Band gap: calculated and measured

### B2 AuZn (Pm-3m)
| source | value | notes |
|---|---|---|
| r2SCAN+D3(BJ) | 0.00 eV | calculated |
| DFT-HSE06 | 0.00 eV | calculated |
| DFT-PBEsol | 0.00 eV | calculated |
| DFT-PBE | 0.00 eV | calculated |
| OFR2 | 0.00 eV | calculated |
| expt. | 0 eV | CsCl type, a metal, no gap |

### 1T-NiTe2
| source | value | notes |
|---|---|---|
| LAK | 0.00 eV | calculated |
| WC | 0.00 eV | calculated |
| DFT-r2SCAN | 0.00 eV | calculated |
| r2SCAN+D4 | 0.00 eV | calculated |
| DFT-PBEsol | 0.00 eV | calculated |
| expt. | 0 eV | a metal, no gap |

### trigonal Te (P3121)
| source | value | notes |
|---|---|---|
| DFT-HSE06 | 0.60 eV | calculated |
| mBJ | 0.17 eV | calculated |
| DFT (LDA) | 0.00 eV | calculated |
| GW (G₀W₀@PBE) | 0.47 eV | calculated |
| r2SCAN+D3 | 0.36 eV | calculated |
| expt. | 0.33 eV | 298 K |
| expt. | 0.32 eV | hexagonal, electrical conductivity |
| expt. | 0.34 eV | bulk |

### Cs2HfCl6 (Fm-3m)
| source | value | notes |
|---|---|---|
| DFT-PBE | 4.23 eV | calculated |
| r2SCAN+D3(BJ)-ATM | 4.63 eV | calculated |
| DFT (LDA) | 3.91 eV | calculated |
| DFT-r2SCAN | 4.66 eV | calculated |
| DFT-PBEsol | 4.13 eV | calculated |
| expt. | 5.6 eV | optical gap, powder, photoluminescence excitation maximum of the intrinsic 375 nm emission |

### rock-salt NbC (Fm-3m)
| source | value | notes |
|---|---|---|
| PBEsol+SOC | 0.00 eV | calculated |
| PW91 | 0.00 eV | calculated |
| DFT-PBEsol | 0.00 eV | calculated |
| DFT-HSE06 | 0.00 eV | calculated |
| OFR2 | 0.00 eV | calculated |
| expt. | 0 eV | a metal, no gap |

### LuGa3 (Pm-3m)
| source | value | notes |
|---|---|---|
| DFT-HSE06 | 0.00 eV | calculated |
| DFT (LDA) | 0.00 eV | calculated |
| DFT-PBE | 0.00 eV | calculated |
| DFT-PBEsol | 0.00 eV | calculated |
| DFT-r2SCAN | 0.00 eV | calculated |
| expt. | 0 eV | a metal, no gap |

### UGa3 (Pm-3m)
| source | value | notes |
|---|---|---|
| DFT (LDA) | 0.00 eV | calculated |
| DFT-PBEsol | 0.00 eV | calculated |
| HISS | 0.00 eV | calculated |
| DFT-r2SCAN | 0.00 eV | calculated |
| DFT-HSE06 | 0.00 eV | calculated |
| expt. | 0 eV | a metal, no gap |

### RhTeCl (C2/m)
| source | value | notes |
|---|---|---|
| GW (G₀W₀@r2SCAN) | 1.47 eV | calculated |
| DFT-HSE06 | 1.66 eV | calculated |
| DFT (LDA) | 0.58 eV | calculated |
| GW (G₀W₀@HSE06) | 1.77 eV | calculated |
| rVV10 | 0.54 eV | calculated |
| expt. | 0.7 eV | 295 K, transmission EELS excitation onset |

### Pd5B2 (C2/c)
| source | value | notes |
|---|---|---|
| DFT-PBEsol | 0.00 eV | calculated |
| DFT-r2SCAN | 0.00 eV | calculated |
| expt. | 0 eV | metallic, no gap |

### rock-salt LaO
| source | value | notes |
|---|---|---|
| DFT-PBE | 0.00 eV | calculated |
| rSCAN | 0.00 eV | calculated |
| TM | 0.00 eV | calculated |
| AM05 | 0.00 eV | calculated |
| r2SCAN+rVV10 | 0.00 eV | calculated |
| expt. | 0 eV | NaCl type, metallic, no gap |

### UCoGa5 (P4/mmm)
| source | value | notes |
|---|---|---|
| DFT-PBEsol | 0.00 eV | calculated |
| DFT-HSE06 | 0.00 eV | calculated |
| TM | 0.00 eV | calculated |
| DFT (LDA) | 0.00 eV | calculated |
| DFT-r2SCAN | 0.00 eV | calculated |
| expt. | 0 eV | a metal, no gap |

### LuCu2 (Imma)
| source | value | notes |
|---|---|---|
| DFT-PBE | 0.00 eV | calculated |
| DFT-r2SCAN | 0.00 eV | calculated |
| expt. | 0 eV | a metal, no gap |